Computed values

KBiS2 (R-3m), (11-20) surface, 6.2 Å film by WC -> electron affinity χ 3.3 eV
monoclinic Ni₃Sn₄(001) surface (C2/m), t_film = 10.2 Å by LDA -> calculated band-gap energy 0.0 eV; vs experiment: bulk Ni3Sn4 (C2/m): band gap 0 eV (metallic, no gap)
trigonal Se (P3₁21) by HSE06@PBE -> calculated band-gap energy 1.0 eV; vs experiment: band gap 1.8 eV (hexagonal selenium, quoted experimental value)
monoclinic TaSnS₂Se₂ (Pm), ultrathin sheet, layer count 1 by r2SCAN+SOC -> density of states within about 0.2 eV of the Fermi energy 0.410 states/eV per atom
rhombohedral Ge₃Si₃N₈ (R3), neutral vacant nitrogen site (next to 2 Ge and 1 Si), calculated in a cell of 28 atoms by GGA-PBEsol (remark: doubtful: the moment doesn't fit the electron count, so bands are partly filled on this k-mesh) -> net spin magnetisation per cell 0.853 μB, max. atomic spin moment ms 0.154 μB
triclinic BaSrCd₂As₄O₁₄ (P1) by MACE-MPA-0 (machine-learned potential) -> V/N 15 Å³ per atom
tetragonal IrCoNiAl₃ (P4mm), neutral vacant nickel site, supercell size: 24 atoms, reference: pure elements by PET-OMat-S (machine-learned potential) -> energy of formation 1.3 eV
rhombohedral Ru₄GeSn₃ (R3) by SCAN (remark: doubtful: it includes the strain energy of another functional's geometry) -> E_form -0.1 eV atom⁻¹
cubic Mo (Im3̄m) by GGA-PBEsol -> density of states within about 0.2 eV of the Fermi energy 0.612 states/eV per atom, average Fermi velocity 8.083 10⁵ m/s
rhombohedral In₂SeS (R3m), ultrathin sheet, layer count 1 by optB88-vdW -> calculated Eg (direct) 1.741 eV
orthorhombic HfGeTe₄(110) surface (Cmc2₁), t_film = 3.8 Å by GGA-PBE -> VBM depth below vacuum 5.0 eV
In2GaAl3As6 (C2/m), Cd substituting for In, 1 in 6 by r²SCAN -> density of states within about 0.4 eV of the Fermi energy 0.343 states/eV per atom
tetragonal ThGeSe (I4/mmm), indium replacing germanium, 1/10 substitution by GGA-PBEsol (remark: doubtful) -> substitution energy 0.9 eV
CsTlClI (P4mm), (110) surface, 13.7 Å film by r2SCAN+D3(BJ) -> VBM depth below vacuum 5.2 eV
trigonal CuInSSe (P3m1) by GGA-PBE -> density of states within about 0.4 eV of the Fermi energy 0.218 states/eV per atom
trigonal AuCuSn₂ (P3̄m1) by PET-OMat-S (machine-learned potential) -> softest optical mode frequency at q = 0 (negative if unstable) 75.47 cm^-1
In2BiP (P4mm) by AM05 -> density of states within about 0.4 eV of the Fermi energy 0.299 states/eV per atom
trigonal Hf₂Zr₂CN₃ (P3̄m1) by GGA-PBEsol (remark: without LO-TO splitting) -> highest Γ-point phonon frequency 704 cm^-1
triclinic SnSi₂GeO₈ (P1̄) by GGA-PBEsol -> longitudinal sound speed in the polycrystalline material 8.854 km s⁻¹, transverse elastic wave velocity in the polycrystal 5.112 km s⁻¹, Debye characteristic temperature from elastic data 805.5 K
trigonal Al₂O₃ (P3₁21) by GGA-PBEsol -> calculated band-gap energy 3.6 eV; vs experiment: Al2O3 (phase not stated): band gap 8.7 eV (approximate value)
MgZn7S6Se2 (P3m1) by LDA (remark: doubtful: it includes the strain energy of another functional's geometry) -> E_form -0.9 eV atom⁻¹
CsRbSnCl6 (F-43m) by GGA-PBE -> V/N 33 Å³ per atom
Ti2HfCN2 (C2) by GGA-PBEsol (remark: doubtful: it relaxed to a cell whose proportions differ from the given one's by over 8%) -> V/N 10 Å³ per atom
trigonal YAl₂Si₂(112̄0) surface (P3̄m1), t_film = 6.3 Å by SevenNet-0 (machine-learned potential) -> surface energy 0.9 J/m^2